DFT results

| Crystal | Space group | Case | Functional | Result | observed |
|---|---|---|---|---|---|
| Pt2 Sn1 Y1 | P63/mmc | - | DFT-r2SCAN | density 12.30 g/cm³; energy above competing phases -32 meV/atom; cohesive energy 5.75 eV/atom; states at Fermi level 0.44 per eV per atom | - |
| CaNiAl9 | P63/mmc | - | DFT-r2SCAN | volume 17.6 Å³ per atom | volume 18.07 Å³/atom (diffraction) |
| Ba2 O5 Sc2 | Pbam | - | DFT-HSE06 | computed band gap 4.17 eV | - |
| monoclinic copper germanium sulphide | - | - | an optimally tuned hybrid (PBE-based, with a spin-orbit correction) | computed excess of the least direct gap over the band gap, by the optimally tuned hybrid 0.00 eV | - |
| smirnite (Bi2O2(TeO3)) | - | (1 0 0) surface plane | DFT-r2SCAN | adsorption energy of H on an anion 0.72 eV | - |
| Cu2 Se3 Zr1 | C2/m | - | DFT-HSE06 | computed least direct gap 1.27 eV | - |
| SnTe5 | P-3m1 | (10-11) surface | r²SCAN+rVV10 | surface energy 0.40 J/m² | - |
| (1 0 1) CuAl2-type iron digermanide surface | - | - | DFT-r2SCAN | work function 4.53 eV | - |
| CuMg2GaS4 | I-42m | - | DFT-HSE06 | computed least direct gap 2.96 eV; computed band gap with spin-orbit coupling 2.96 eV | - |
| Mn2Al | I4/mmm | - | r²SCAN+rVV10 | elongation of the equilibrium shape 1.06; flatness of the equilibrium shape 1; mean surface energy of the equilibrium shape 1.84 J/m²; formation energy of a 5 nm particle -0.003 eV per atom; sphericity of the equilibrium shape 0.93 | - |
| dehydrated dioptase (copper(II) metasilicate) | - | (10-11) surface plane | r²SCAN+U | surface energy 0.68 J/m² | - |
| Nb2 O8 Sn1 Zn1 | P2 | - | DFT-r2SCAN | computed band gap 3.34 eV | - |
| (1 1 1) Ir2 Mn1 surface | Cm | - | DFT-r2SCAN | surface energy 2.39 J/m² | - |
| Mg1 N5 Zr4 | I4/m | - | DFT-PBEsol | shear modulus 169 GPa; Young's modulus 412 GPa | - |
| As4 Si1 Sn1 Zn2 | I-4 | - | evGW0 | computed band gap 1.49 eV | - |
| Cu3Mn4ThO12 | Im-3 | (110) surface | DFT-r2SCAN | adsorption energy of O by r2SCAN 1.256 eV; adsorption energy of OOH by r2SCAN 2.79 eV; adsorption energy of O less that of OOH by r2SCAN -1.53 eV | - |